Hf4Al3 (P6/mmm): calculated and measured properties

Lattice constant a
- lab: 5.334 Å (powder)
- calculated, GGA-PBEsol: 5.31 Å
- calculated, r²SCAN: 5.325 Å

Density
- lab: 9.844 g/cm³ (X-ray)
- calculated, GGA-PBE: 9.77 g/cm³
- calculated, r2SCAN+rVV10: 9.97 g/cm³
- calculated, GGA-PBEsol: 10.1 g/cm³
- calculated, r²SCAN: 9.9 g/cm³

Lattice constant c
- lab: 5.429 Å (powder)
- calculated, GGA-PBEsol: 5.352 Å
- calculated, r²SCAN: 5.404 Å